First-principles data

Crystal, Space group, System, Functional, Remark, Result, measured
ε-Ti2N, "P4_2/mnm, tetragonal", "Ce_Ti center, Ce doping level: 6.25%", HSE, -, density of states N(E) averaged over approximately EF ± 0.4 eV 0.399 states/eV per atom, -
Fe3 Mn2, "C2/m, monoclinic", "(100) facet, 11.5 Å thick", PET-OMat-S (machine-learned potential), -, surface formation energy 2.67 J/m^2, -
Pt4Ni3Al2, C2/m, "Pd substituting for Pt (next to 4 Al, 4 Ni and 4 Pt), 1 in 16", vdW-DF, -, density of states N(E) averaged over approximately EF ± 0.4 eV 1.009 states/eV per atom, -
F6 Rb2 Rh1, "P-3m1, trigonal", "Sr_Rb center, 1 out of 6", HSE12, -, calculated widest DOS gap near the Fermi level EF 3.021 eV; calculated electronic gap between occupied and empty levels 0.000 eV; total spin magnetic moment of the cell 2 Bohr magnetons; max. atomic spin moment ms 0.530 Bohr magnetons, -
P1 Si1, "P-3m1, trigonal", "neutral Si_i center, simulation box of 36 atoms", r2SCAN-L, -, calculated widest DOS gap near the Fermi level EF 0.420 eV; calculated electronic gap between occupied and empty levels 0.000 eV, undoped P1 Si1 (Cmc21): band gap 1.71 eV
ZrVRh6, P4/mmm, "neutral Zr-on-V antisite, 32-atom cell", HSE, -, density of states N(E) averaged over approximately EF ± 0.4 eV 0.512 states/eV per atom, -
chalcopyrite CdGeAs2, -, "Si_Ge center, 1 out of 8", HSE, -, calculated widest DOS gap near the Fermi level EF 0.558 eV; calculated electronic gap between occupied and empty levels 0.558 eV, "undoped CdGeAs2 (chalcopyrite, I-42d): band gap 0.55 eV"
Mg4GaSn5, P4/mmm, "(110) surface, 7.1 Å film", LDA, doubtful: it includes the strain energy of another functional's geometry, surface formation energy 0.59 J/m^2, -
Pd9 Ta2 V1, "P4/mmm, tetragonal", "neutral v_Pd center (site 2 of 4), simulation box of 24 atoms", r²SCAN, "not the ground state; doubtful: the average over energy may be far from the value at the Fermi level itself, and can even change the other way", density of states N(E) averaged over approximately EF ± 0.4 eV 0.559 states/eV per atom, -
As3 Cu1 Ge2, "Imm2, orthorhombic", "(010) facet, 5.9 Å thick", PET-OMAD-S (machine-learned potential), -, surface formation energy 0.67 J/m^2, -
Cu1 La1 Pd1 Y1, "F-43m, cubic", "(110) facet, 10.0 Å thick", HSE, -, calculated band gap 0.00 eV, -
Ga2 Se5, "I4/m, tetragonal", -, r²SCAN, -, electron effective mass m* 0.25 m0, -
Fe3 Mn13, "Amm2, orthorhombic", "Zn_Fe center (next to 2 Fe and 10 Mn), 1 out of 6", HSE, doubtful: it relaxed to a cell whose proportions differ from the given one's by over 8%, substitution energy E_sub 0.06 eV, -
Al1 B1 In1 P3, "Imm2, orthorhombic", "(010) facet, 5.5 Å thick", TASK, doubtful, E_vac − EF 4.99 eV, -
As1 O8 P1 Zn3, "P1, triclinic", -, SevenNet-l3i5 (machine-learned potential), -, volume per atom 12.3 Å³ per atom, -
Ba1 C2, "C2/c, monoclinic", "(010) facet, 9.4 Å thick", optB88-vdW, -, EA 2.25 eV, -
Ba1 La1 Nb1 O6 Zn1, "P1, triclinic", "neutral V_O center (site 1 of 6), supercell size: 40 atoms, reference: pure elements", GGA-PBEsol, -, defect formation enthalpy ΔHf 5.17 eV, -
InSnSb, P3m1, "(11-20) surface, 10.7 Å film", LDA, -, E_vac − EF 4.35 eV, -
Ge2 Mo1 Si4 Ta2, "C2, monoclinic", "(001) facet, 13.2 Å thick", HSE, doubtful: it includes the strain energy of another functional's geometry, surface formation energy 2.14 J/m^2, -
Mn3Ga4, R-3m, "(10-11) surface, 3.5 Å film", HISS, -, max. atomic spin moment ms 4.348 Bohr magnetons, -
Au1 In4 Rh1, "P4/mmm, tetragonal", "(101) facet, 3.7 Å thick", r²SCAN, -, density of states N(E) averaged over approximately EF ± 0.2 eV 0.605 states/eV per atom, -
NiCu4, I4/mmm, "(101) surface, 9.9 Å film", HISS, -, calculated band gap 0.00 eV, "bulk Cu0.8Ni0.2 (alloy): band gap 0 eV (metallic, no gap)"
Al4 Ga1 P2 Sb3, "Cm, monoclinic", "(010) facet, 8.3 Å thick", HSE03, -, EA 4.06 eV, -
Ba1 C1 F1, "C2/m, monoclinic", "(010) facet, 4.3 Å thick", HISS, -, EA 0.89 eV, -